First-principles data

compound & symmetry & system & expt. & functional & remark & result \\
\hline
Ag$_2$KS$_4$Sb & I-42m & - & volume = 25.01 Å³/atom (diffraction) & revPBE & - & atomic volume 28.0 Å³ per atom \\
double perovskite Ba$_2$MgO$_6$W & - & - & a = 8.101 Å (single crystal, 100 K, single-crystal X-ray diffraction) & DFT (LDA) & - & lattice constant a 7.987 Å \\
cubic spinel Ga$_2$O$_4$Zn & - & - & - & DFT-r2SCAN & - & cohesive energy 4.62 eV per atom \\
LaB6 & Pm-3m & on the r2SCAN structure & bulk modulus = 164 GPa (CaB6 type) & RPA & - & bulk modulus K 183 GPa \\
BaMn2P2 & I4/mmm & - & a = 4.038, c = 13.065 Å (ThCr2Si2-type tetragonal, 300 K, powder XRD) & PBE+D3 & - & lattice constant a 3.758 Å; c-axis lattice parameter 12.659 Å \\
B$_4$Nd & P4/mbm & - & formation enthalpy = -266 kJ/mol, or -0.552 eV per atom (give or take 0.016, at 298 K) & HSE06+D3 & - & formation energy per atom -0.68 eV per atom \\
zinc-blende CdTe & F-43m & on the r2SCAN+rVV10 structure & band gap = 1.5 eV (bulk) & HSE06, changed by as much as spin-orbit coupling changes the semilocal one & - & calculated E$_{gap}$ 1.31 eV \\
CuSiO$_3$·H$_2$O dioptase & - & - & volume = 9.34 Å³/atom (diffraction) & MS2 & - & atomic volume 10.0 Å³ per atom \\
CoP & Pnma & - & formation enthalpy = -125.6 kJ/mol (298 K, relative to white phosphorus) & AM05 & - & formation energy per atom -0.74 eV per atom \\
monoclinic ClKO$_3$ & P2$_1$/m & - & formation enthalpy = -0.8244 eV/atom (298.15 K, National Bureau of Standards evaluation of thermochemical measurements) & PET-MAD (a learned potential that was trained on r2SCAN), at its own relaxed structure and not DFT's & - & formation energy per atom -0.81 eV per atom \\
Al2W3O12 & Pbcn & - & - & B3LYP & the highest polar mode's & TO(Γ) frequency 1050 1/cm \\
CeRhAs & Pnma & - & a = 7.535, b = 4.308, c = 7.365 Å (diffraction, on the paper's own axes) & r2SCAN+rVV10 & - & lattice constant a 7.588 Å; b-axis length 4.404 Å; c-axis lattice parameter 7.150 Å \\
antifluorite Li$_2$S & - & - & - & HSE06+D3 & - & calculated E$_{gap}$ 4.27 eV \\
γ-BrCu & F-43m & - & zone-centre LO phonon = 169 cm⁻¹ (from spacing of broad-band emission structure, low temperature, luminescence phonon structure) & DFT-r2SCAN & - & highest zone-centre mode frequency (LO/TO splitting included) 158 1/cm; ω$_{LO}$(Γ) 158 1/cm \\
gamma-Si3N4 & Fd-3m & - & Si3N4 (P63/m): volume = 10.39 Å³/atom (200 K, diffraction) & BEEF-vdW & - & atomic volume 8.4 Å³ per atom \\
GdAlO3 perovskite & Pnma & - & - & BEEF-vdW & in its own antiferromagnetic order & net spin moment 0.00 μB per atom \\